Simulation summary

DFT (PBEsol) gives a 2D slab of nickel bromide (NiBr2) (in-plane uniaxial ε = -1%, ⊥ shortest lattice translation) a magnetic moment of 0.67 μB per atom. hybrid DFT (HSE06) predicts that lithium aluminum titanium oxide (LiAlTi2O6) (Pmm2) (P = 9 GPa) has a calculated minimum direct energy gap of 2.984 eV. DFT (PBE) predicts that HfWO5 (I4mm) (at 5 GPa) has a calculated minimum direct energy gap of 1.641 eV. PET-OMat-S+D3(BJ) (machine-learned potential) predicts that BiPSeTe2 (R3m) has a softest optical mode frequency at q = 0 (negative if unstable) of 48.16 cm^-1. DFT (PBE) gives ordered In0.5Ga0.5FeO3 (P-3m1) (biaxially strained by +1.5% in the (10-10) plane, cell otherwise fixed) an average nearest-neighbour interatomic distance of 2.021 Å, a minimum first-shell coordination distance d_min of Ga of 2.112 Å and a maximum first-shell bond length around gallium of 2.146 Å. DFT (PBE) predicts that Mg2VIr5C2 (P4/mbm) has a highest spin magnetic moment among all atomic sites of 0.110 μB. rev-vdW-DF2 predicts that vanadium(III) oxychloride (VOCl) (Pmmn) has an atomic volume of 16.2 A^3/atom. Experiment gives it a volume of 16.44 Å³/atom (diffraction). DFT (r2SCAN) predicts that ordered Ta0.5Nb0.5P (Imm2) (remark: without LO-TO splitting) has a highest-frequency Γ mode without LO–TO splitting of 400 cm^-1. rev-vdW-DF2 predicts that ordered Hf0.5Zr0.5SeTe (P2/m) has a formation energy from the elements of -1.09 eV per atom. GLLB-SC predicts that CGeRb4S2Si2 (Cm) (+0.8% axial strain in the [100] direction) (remark: doubtful) has a directionally averaged hole effective mass (harmonic mean) of 2.075 m0. MEAM (force field) predicts that rock-salt TiN (Fm-3m) (-0.5% uniaxial strain along [110]) has an atomic volume of 9.5 A^3/atom. In the lab, unstrained TiN (Fm-3m) shows a volume of 9.49 Å³/atom (diffraction). HSEsol predicts that SSe5Sn3 (P3m1) (-1.5% axial strain in the [0001] direction) has a calculated minimum direct energy gap of 1.379 eV. As measured, unstrained SSe5Sn3 (alloy, P-3m1) has an optical gap of 1.41 eV (300 K, piezoreflectance). HSE03 gives lanthanum scandate (LaScO3) (P3m1) a calculated bandgap of 4.85 eV. Measurements on LaScO3 (Pnma) find a band gap of 6.0 eV (onset of optical conductivity). PBE+D3(BJ) gives molybdenum rhenium sulfide (MoReS4) (P-6m2) (P = 2 GPa) an atomic volume of 16.4 A^3/atom. GFN1-xTB (tight binding) gives ordered Ga0.75Al0.25N (P3m1) (under biaxial strain of -0.5% in the (10-10) plane) an atomic volume of 12.7 A^3/atom. DFT (PBEsol) predicts that potassium bismuth hafnium oxide (KBiHf2O6) (Amm2) (biaxially strained by +1.5% in the (100) plane, cell otherwise fixed) (remark: doubtful) has an energy relative to the unstrained structure of 5.835 meV per atom.